{"formula": "xenotime-type lutetium phosphate", "xc": "PBEsol", "volume [Å³/atom]": 11, "expt.": "volume = 11.44 Å³/atom (298 K, diffraction)"}
{"formula": "Ti5CoIn2N2", "sg": "I4/mmm", "xc": "WC", "remark": "not the ground state", "density of states within about 0.4 eV of the Fermi level [states/eV per atom]": 0.955, "spin polarisation near the Fermi level [%]": -10.00, "largest spin moment on one atom [μB]": 0.743}
{"formula": "ε-Ag3Sn", "sg": "Pmmn", "case": "Zn on the Ag site (Zn_Ag) (site 1 of 2), dopant: Zn, 16.7%", "xc": "PBE", "density of states within about 0.4 eV of the Fermi level [states/eV per atom]": 0.261}
{"formula": "beryllium", "sg": "P63/mmc", "case": "(11-20) surface plane, 6.8 Å thick", "xc": "PET-OMAD-S (machine-learned potential)", "surface energy [J/m2]": 2.3, "expt.": "Be (hcp, P63/mmc): mean surface energy = 1 J/m²"}
{"formula": "V2Si3C5", "sg": "P3m1", "xc": "r2SCAN", "density of states within about 0.4 eV of the Fermi level [states/eV per atom]": 0.339, "spin polarisation near the Fermi level [%]": 17.49, "largest spin moment on one atom [μB]": 0.201}
{"formula": "barium iron tantalate", "sg": "P4/mmm", "case": "N on the O site (N_O) (next to 1 Ta), dopant: N, 16.7%", "xc": "AM05", "remark": "doubtful: the average over energy may be far from the value at the Fermi level itself, and can even change the other way", "density of states within about 0.4 eV of the Fermi level [states/eV per atom]": 0.204, "spin polarisation near the Fermi level [%]": -3.85}
{"formula": "rock-salt ZrN", "sg": "Fm-3m", "case": "(001) surface, 11.4 Å film", "xc": "PBEsol", "work function [eV]": 2.4, "expt.": "ZrN (Fm-3m): work function = 3.9 eV"}
{"formula": "PbSn3O4", "sg": "Pmm2", "xc": "LDA", "formation energy [eV/atom]": -1.4}